According to PBE, ordered In0.75Ga0.25N (space group P3m1, #156) ((10-10)-plane biaxial strain: +3.6%, cell clamped out of plane) has an E(ε) − E(0) of 33.75 meV atom⁻¹ and an average of the two in-plane principal stresses (tension taken as positive) of 9.293 GPa.
At the PBEsol level, NbVWO8 (space group Cm) shows a theoretical energy gap of 1.3 eV.
At the HSE06@PBE level, ordered Mg0.25Zn0.75O (space group Cm, #8) ((100)-plane biaxial strain: +1.2%) shows a theoretical energy gap of 3.1 eV. Measurements on Mg0.25Zn0.75O (alloy, wurtzite, P63mc) find a band gap of 3.8 eV (film, 300 K, optical absorption).
At the HSEsol level, CsHgBr3 (space group Amm2) (at 0.5 GPa) shows a theoretical energy gap of 0.0 eV. In experiments on CsHgBr3 (trigonal noncentrosymmetric, P32) at ambient pressure, the band gap is 3.0 eV (powder, UV-vis diffuse reflectance).
At the PBE level, VZn3 (space group Pm-3m) (-1.5% biaxial strain in the (001) plane) (remark: without LO-TO splitting) shows a highest-frequency Γ mode without LO–TO splitting of 270 cm-1.
According to PBE, NiAu2O4 (space group I41/a) (+1% biaxial strain in the (001) plane, other dimensions held) has an average nearest-neighbor distance of 1.943 Å, a shortest O nearest-neighbour distance of 1.891 Å and a distance from oxygen to the furthest atom in its first coordination sphere of 2.086 Å.
At the PBEsol level, In2BAlN4 (space group I-4) shows a directional harmonic mean hole mass ⟨1/mh*⟩⁻¹ of 1.065 m₀.
According to PBE, SnZr2HfS8 (space group I-4, #82) (pressurized to 4 GPa) has a theoretical smallest valence-to-conduction band gap at the same k-point of 1.121 eV.
According to SevenNet-l3i5 (machine-learned potential), ordered Ga0.5Al0.5N (space group P3m1, #156) (pressurized to 0.5 GPa) has an atomic volume of 11 Å³/atom.
At the r²SCAN level, Al2InPAs2 (space group I-4m2, #119) (pressurized to 2 GPa) shows a lattice parameter a of 4.026 Å, a lattice constant c of 17.12 Å, a mass density of 4.183 g/cm^3 and an average nearest-neighbor distance of 2.439 Å.
According to SevenNet-0 (machine-learned potential), Ag2MgSiS4 (space group I-4, #82) ((001)-plane biaxial strain: +3%) has an atomic volume of 23 Å³/atom.
According to PBEsol, GeSi2 (space group P3m1, #156) ((11-20)-plane biaxial strain: -2.4%, cell clamped out of plane) has an average nearest-neighbor distance of 2.328 Å, a shortest Si nearest-neighbour distance of 2.306 Å and a distance from silicon to the furthest atom in its first coordination sphere of 2.359 Å.
According to LDA, γ-Nb4N3 (space group I4/mmm, #139) has a mass density of 8.562 g/cm^3, an average nearest-neighbor distance of 2.143 Å, a lattice parameter a of 4.336 Å, a lattice constant c of 8.534 Å and a mean radius of the first coordination shell around the niobium site of 2.159 Å. When it is measured, a = 4.386, c = 8.683 Å (γ). When NbN0.75 (alloy, γ, I4/mmm) is measured, the density is 8.32 g/cm³ (pycnometric).
At the PBE level, ZrC (space group R3m, #160) shows a theoretical energy gap of 0.6 eV.
At the PBE level, Ga2Ti2YSb (space group P4mm, #99) (pressurized to 2 GPa) shows a lattice parameter a of 4.085 Å, a lattice constant c of 7.328 Å, a mass density of 6.053 g/cm^3 and an average nearest-neighbor distance of 2.757 Å.
According to PBE, Rb6InAlO6 (space group Cm) has an enthalpy of formation of -1.6 eV/atom.
According to PBE, Fe2Ni3 (space group R-3m) (+1.5% biaxial strain in the (0001) plane, other dimensions held) has a DOS within ~0.2 eV of EF of 1.139 states/eV per atom, a spin polarization ratio near the Fermi energy of -69.89 % and a maximum local spin moment of 2.566 Bohr magnetons.
According to PBE, AlGa3In3Sb7 (space group R3m, #160) has a lattice parameter a of 4.526 Å, a lattice constant c of 77.67 Å, a mass density of 5.181 g/cm^3, an average nearest-neighbor distance of 2.731 Å, a shortest Ga nearest-neighbour distance of 2.689 Å and a distance from gallium to the furthest atom in its first coordination sphere of 2.746 Å.
According to PBEsol, spinel Ni3S4 has a lattice parameter a of 9.308 Å, a mass density of 5.013 g/cm^3, an average nearest-neighbor distance of 2.180 Å, a shortest Ni nearest-neighbour distance of 2.152 Å and a distance from nickel to the furthest atom in its first coordination sphere of 2.251 Å. When it is measured, a = 9.46 Å (cubic) and the density is 4.7 g/cm³.
At the HSE06 level, ScBN2 (space group Pmm2, #25) shows a theoretical smallest valence-to-conduction band gap at the same k-point of 1.889 eV.
According to PET-OMAD-S (machine-learned potential), SnLaLiP2 (space group Pmmm, #47) has an enthalpy of formation of -0.7 eV/atom.
According to HSE03, AlIn2As3 (space group P3m1, #156) has a theoretical energy gap of 0.9 eV.
According to PBEsol, HfAl2PbO6 (space group R32, #155) has an enthalpy of formation of -2.6 eV/atom.
According to GW (G0W0 from PBE), ordered Si0.5Ge0.25Sn0.25 (space group P-4m2, #115) has a theoretical energy gap of 0.6 eV.
At the LDA level, ordered In0.5Ga0.25Al0.25As (space group Pmm2, #25) (+2.4% shear, axes [100] and [001]) shows an E(ε) − E(0) of 1.988 meV atom⁻¹ and a σ_shear of 1.071 GPa.
According to SevenNet-l3i5 (machine-learned potential), Pb6SSe2Te3 (space group C2) (+1.6% biaxial strain in the (100) plane) has an E(ε) − E(0) of 2.057 meV atom⁻¹ and an average of the two in-plane principal stresses (tension taken as positive) of 0.588 GPa.
At the PBE+D3(BJ) level, IrTe2 (space group P-3m1) shows a DOS within ~0.2 eV of EF of 0.569 states/eV per atom and a Fermi velocity averaged over the Fermi surface of 6.054 10⁵ m/s.
At the SevenNet-0 (machine-learned potential) level, Co3Pd2 (space group I4/mmm, #139) shows a lowest zone-centre optic mode frequency (negative when imaginary) of 89.00 cm-1.
According to LDA, HfNbC2 (space group P4/mmm) (+4.5% biaxial strain in the (001) plane) has a DOS within ~0.2 eV of EF of 0.308 states/eV per atom and a Fermi velocity averaged over the Fermi surface of 6.926 10⁵ m/s.
According to SevenNet-l3i5 (machine-learned potential), AlNiLi2O4 (space group C2/m, #12) ((001)-plane biaxial strain: -1.5%) has an E(ε) − E(0) of 2.705 meV atom⁻¹ and an average of the two in-plane principal stresses (tension taken as positive) of -3.461 GPa.
At the PBEsol level, HgCd2Te3 (space group P3m1, #156) (+1.5% shear, axes [1-100] and [11-20]) (remark: doubtful: the gap is so narrow that the bands may be crossed or inverted) shows a theoretical smallest valence-to-conduction band gap at the same k-point of 0.034 eV.
According to PBEsol, PbSrSiGeO6 (space group Pmmm, #47) ((001)-plane biaxial strain: +3%, cell clamped out of plane) has an average nearest-neighbor distance of 2.032 Å, a shortest O nearest-neighbour distance of 1.839 Å and a distance from oxygen to the furthest atom in its first coordination sphere of 1.961 Å.